As measured, Ag2SO4 (Fddd) has an optical gap of 3.86 eV (at room temperature, by diffuse reflectance, on a polycrystalline sample).
Q: What does GGA-PBE give for the (001) surface of orthorhombic Ag2SO4 in Fddd (12.3 Å film)?
A: The calculated band-gap energy is 1.4 eV.

When bulk AlP (zincblende, F-43m) is measured, the band gap is 2.45 eV (298 K, indirect).
Task: estimate the GGA-PBEsol result for the (110) surface of zinc-blende AlP in F-43m (7.8 Å film).
Answer: calculated band-gap energy 1.4 eV

Experiment gives IrSi (Pnma) a work function of 5.08 eV (photoemission in UHV).
Task: estimate the LDA result for a (1 0 0) slab of orthorhombic IrSi (thickness t = 5.6 Å).
Answer: workfunction 5.3 eV

Q: What does r²SCAN give for N$_{O}$ (next to 2 Ca and 2 Zn) in CaZn$_{3}$O$_{4}$ in Amm2, orthorhombic (x_N = 12.5%) (remark: doubtful)?
A: The highest spin moment of any atom is 0.586 μB.

Q: What does MACE-MPA-0 (machine-learned potential) give for a (11$\bar{2}$0) slab of GaIn$_{3}$As$_{4}$ in R3m, rhombohedral (thickness t = 6.5 Å)?
A: The surface energy per unit area is 0.5 J/m^2.

Q: What does MACE-MPA-0 (machine-learned potential) give for Pd$_{3}$PtAl$_{3}$Ge in R3, rhombohedral?
A: The θ$_{D}$ from the mean sound velocity is 330.0 K.

Q: What does MACE-MPA-0 (machine-learned potential) give for Ti3CN2 in Immm?
A: The E$_{form}$ is -1.5 eV/atom.

Task: estimate the GGA-PBEsol result for neutral Vac$_{Ru}$ in pyrite-type RuTe$_{2}$ (24 atoms/cell).
Answer: average DOS within approximately ±0.4 eV of the Fermi level 0.399 states/eV per atom

Task: estimate the PET-MAD-S 1.6 (machine-learned potential) result for In$_{4}$Ga$_{2}$P$_{3}$Sb$_{3}$ in C2, monoclinic.
Answer: θ$_{D}$ from the mean sound velocity 257.8 K

Q: What does rSCAN give for Hg$_{Cd}$ (site 2 of 3) in Mg$_{2}$Cd$_{3}$Te$_{5}$ in Cm, monoclinic (1 out of 9) (remark: doubtful: it includes the strain energy of another functional's geometry)?
A: The substitutional energy is 0.7 eV.

Q: What does GGA-PBEsol give for neutral Fe$_{S}$ in szomolnokite (H$_{2}$FeSO$_{5}$) in C2/c, monoclinic (36 atoms/cell) (remark: not the ground state)?
A: The net spin magnetization integrated over the cell is 24 μB.

Q: What does MACE-MPA-0 (machine-learned potential) give for AuGaGeTeSe3 in P1?
A: The E$_{form}$ is -0.3 eV/atom.

Q: What does LDA give for a (1 1 0) slab of ScGaAlN$_{3}$ in I4mm, tetragonal (thickness t = 4.3 Å) (remark: doubtful: it includes the strain energy of another functional's geometry)?
A: The surface energy per unit area is 1.3 J/m^2.

Q: What does GGA-PBEsol give for Sn$_{Ti}$ in HfTiN$_{2}$ in P$\bar{6}$m2, hexagonal (1 out of 9)?
A: The average DOS within approximately ±0.4 eV of the Fermi level is 0.320 states/eV per atom.

Q: What does PBE+D3(BJ) give for As$_{S}$ (site 2 of 5) in ZrSn$_{2}$S$_{5}$Se in P3m1, trigonal (x_As = 2.86%)?
A: The a-axis lattice constant is 3.697 Å, the c-axis lattice parameter is 17.34 Å, the average distance from the impurity site to the 3 nearest atoms is 2.676 Å and the per-atom volume change ΔV/V$_{0}$ is -0.031 %.

Q: What does r²SCAN+rVV10 give for BiSbTe3 in P2/m (remark: doubtful: the gap is so narrow that the bands may be inverted)?
A: The m$_{e}$* is 0.08 m_e.

Q: What does GGA-PBEsol give for neutral Vac$_{Si}$ (site 2 of 2) in CdZnSi$_{2}$O$_{6}$ in R3, rhombohedral (40 atoms/cell)?
A: The calculated HOMO-LUMO energy gap ΔE$_{HL}$ is 0.000 eV.

Task: estimate the LDA result for Ni$_{3}$Si in Pm$\bar{3}$m, cubic (remark: doubtful).
Answer: average DOS within approximately ±0.4 eV of the Fermi level 0.541 states/eV per atom

Q: What does r²SCAN give for O$_{N}$ (site 2 of 3) in HfTi$_{4}$N$_{5}$ in R$\bar{3}$m, rhombohedral (x_O = 20%)?
A: The a-axis lattice constant is 3.027 Å, the average distance from the impurity site to the 6 nearest atoms is 2.257 Å and the per-atom volume change ΔV/V$_{0}$ is 0.336 %.

Q: What does r²SCAN give for a neutral Al vacancy (next to 8 Al, 2 Mo and 2 Ti) in TiMoAl6 in C2/m (24-atom cell)?
A: The average outward breathing displacement of the defect's nearest neighbours is -0.019 Å and the largest displacement of a host atom is 0.098 Å.

Q: What does PET-OMat-S (machine-learned potential) give for Si substituting for P (next to 2 Cd and 2 Ta) in Cd2GaTaP4 in Pmm2 (1 in 16)?
A: The substitutional energy is 1.9 eV.

Q: What does GGA-PBEsol give for neutral Vac$_{O}$ (site 2 of 3) in WTi$_{3}$O$_{8}$ in Cmmm, orthorhombic (pure-element reservoirs, 24-atom supercell)?
A: The E$_{form}$ is 5.5 eV.

Q: What does PBE+D3(BJ) give for AuCa2N in Cmcm, no. 63?
A: The calculated band-gap energy is 0.0 eV.

Q: What does GGA-PBEsol give for the (110) surface of MgCdS2 in P4/mmm (15.9 Å film)?
A: The EA is 4.6 eV.